According to GGA-PBE, the (100) surface of Li4AgCl5 (I4/mmm) (7.5 Å film) has a computed band gap of 3.09 eV.

As measured, HfTiO4 (orthorhombic, Pbcn) has an optical gap of 3.42 eV (film, as deposited, indirect allowed transition, XPS Hf:Ti 0.48:0.52, optical absorption). At the RPBE level, the (100) surface of HfTiO4 (C2/m) (5.0 Å film) shows a computed band gap of 2.72 eV.

At the GGA-PBE level, the (001) surface of rock-salt HfC (Fm-3m) (13.9 Å film) shows a computed band gap of 0.00 eV.

When bulk SiO2 (hexagonal, P3121) is measured, the band gap is 8.9 eV (direct). According to HSE06@PBE, the (1 1 0) surface of orthorhombic tridymite (SiO2) (#20) (4.4 Å thick film) has a computed band gap of 7.40 eV.

According to HSE06@PBE, HfSnSiGeO8 (#82) has a computed band gap of 4.52 eV.

According to DFT-LDA, SnGeSi2C4 (#6) has a computed band gap of 0.93 eV.

At the GGA-PBEsol level, the (11-20) surface of CaCdZnSb2 (#156) (6.8 Å thick film) shows a computed band gap of 0.43 eV.

According to HSE06@PBE, a 2D slab of Ge2PBr (#31) (layer count 2) has a computed band gap of 1.63 eV.

When BaSn3 (P63/mmc) is measured, the band gap is 0 eV (metallic, no gap). At the r²SCAN level, BaSn3 (#194) shows a computed band gap of 0.00 eV.

According to PBE0, ordered Hf0.25Ti0.75O2 (#121) has a computed band gap of 4.72 eV.

According to DFT-LDA, a 2D slab of NbSnPtSe2S4 has a computed band gap of 0.00 eV.

At the HSE06@PBE level, a 2D slab of In6Se5S (#8) (layer count 2) shows a computed band gap of 1.69 eV.

At the HSE06@PBE level, the (010) surface of GeSiO4 (Cmmm) (12.3 Å film) shows a computed band gap of 4.21 eV.

At the GGA-PBEsol level, a (010)-oriented slab of ZrNi (approximately 10 Å thick, with Ti on the outermost Zr sites) shows a computed band gap of 0.00 eV.

At the GGA-PBEsol level, the (1 1 0) surface of zinc blende Sn0.5Ge0.5 (hydrogen-terminated film, 6.6 Å thick) shows a computed band gap of 0.82 eV.

At the HSE06@PBE level, Ga6P3Sb2As (#6) shows a computed band gap of 0.83 eV.

In the lab, WS2 (R3m) shows an optical gap of 2.0 eV (nanostructure, 1 layer, 295 K, photoluminescence). At the HSE06@PBE level, a 2D slab of rhombohedral WS2 (1 ML) (remark: doubtful: the step to a band edge, which was taken from another method's bands, may not hold here) shows a computed band gap of 2.61 eV.

Experiment gives bulk ZrO2 (P21/c) a band gap of 5.5 eV. At the PBE0@PBE level, the (010) surface of monoclinic ZrO2 (P21/c) (10.5 Å film) shows a computed band gap of 4.24 eV.

At the r2SCAN+D3(BJ) level, a 2D slab of ordered WSe1.5S0.5 (#8) (1 ML) shows a computed band gap of 1.74 eV.

At the PW91 level, ordered Ba0.5Ca0.5F2 (#166) shows a computed band gap of 6.38 eV.

As measured, bulk YB12 (Fm-3m) has a band gap of 0 eV (a metal, no gap). At the GGA-PBE level, the (001) surface of YB12 (Fm-3m) (7.5 Å film) shows a computed band gap of 0.00 eV.

When bulk CdCl2 (R-3m) is measured, the band gap is 6.4 eV (single crystal, near-normal-incidence reflectance). According to HSE06@PBE, a 2D slab of CdCl2 (#166) (layer count 3) has a computed band gap of 4.94 eV.

At the GGA-PBEsol level, Heusler MnRh2Sn shows a computed band gap of 0.00 eV.

According to r²SCAN, the (1 1 0) surface of NiAg2Al3 (#123) (8.4 Å thick film) has a computed band gap of 0.00 eV.